First-principles data

Within DFT-PBEsol, Hg2Pb3Se3Te2 (No. 8) is found to have a computed E_g of 0.00 eV.
Within DFT-HSE06, LuSeCl (No. 216) is found to have a computed E_g of 3.09 eV.
Within TASK, CuSr2O2Cl (No. 166) is found to have a computed E_g of 3.49 eV.
cubic NbBaO3 (pressure: 15 GPa) was studied in rMS-RPBEl, where its computed E_g equals 0.00 eV.
Cu2RhBa (No. 166) was studied in HSE03+SOC, where its computed E_g equals 0.00 eV.
half-Heusler TiIrAs (F-43m) was studied in DFT-HSE06, where its computed E_g equals 1.56 eV.
Within DFT-HSE06, GaSc2Al2N5 (C2) is found to have a computed E_g of 4.00 eV.
Within r2SCAN+D3(BJ), Mg2HgZnS4 (P3m1) is found to have a computed E_g of 1.61 eV.
Within DFT (LDA), ordered Sc0.2In0.8N (No. 119) is found to have a computed E_g of 0.22 eV.
Cu2BeSiS4 (No. 121) was studied in BEEF-vdW, where its computed E_g equals 1.64 eV.
Within DFT-HSE06, hexagonal ZnTe (No. 186) is found to have a computed E_g of 2.26 eV. In the lab, ZnTe (P63mc) shows a band gap of 2.3 eV (nanostructure, micro-photoluminescence of single nanowires at room temperature).
BeO (No. 176) (pressure: 4.5 GPa) was studied in mBJ, where its computed E_g equals 9.35 eV. As measured, BeO (wurtzite, P63mc) at ambient pressure has a band gap of 10.6 eV.
CuRu2 (No. 155) was studied in DFT-HSE06, where its computed E_g equals 0.00 eV.
ScS (No. 194) was studied in WC, where its computed E_g equals 0.00 eV. As measured, ScS (Fm-3m) has a band gap of 0 eV (a metal, no gap).
Within DFT-PBEsol, CoV (No. 11) is found to have a computed E_g of 0.00 eV.
W2ZrTa3 (No. 123) (uniaxially strained by +3% along [001]) was studied in WC, where its computed E_g equals 0.00 eV.
AlCdSiN3 (No. 4) (ε_biax = -3% in the (100) plane) was studied in HSEsol, where its computed E_g equals 3.41 eV.
NaLa2TaS6 (R3) was studied in DFT-HSE06, where its computed E_g equals 2.56 eV.
Within DFT-HSE06, GaCuHf4 (No. 97) is found to have a computed E_g of 0.00 eV.
Within DFT-HSE06, trigonal silver fulminate (AgNCO) (pressure: 8 GPa) is found to have a computed E_g of 4.34 eV.
Within PBE0, AlGa2ScN4 (No. 115) ((110) biaxial strain, ε_∥ = -3%, ε_⊥ = 0) is found to have a computed E_g of 4.54 eV.
Within ωB97X, MgRb2I4 (No. 139) is found to have a computed E_g of 8.03 eV.
Within r2SCAN+D3(BJ), LaCd5 (P6/mmm) is found to have a computed E_g of 0.00 eV.
Within DFT (LDA), GaIn3S3Se3 (No. 146) ((0001) biaxial strain, ε_∥ = -3%, ε_⊥ = 0) is found to have a computed E_g of 0.00 eV.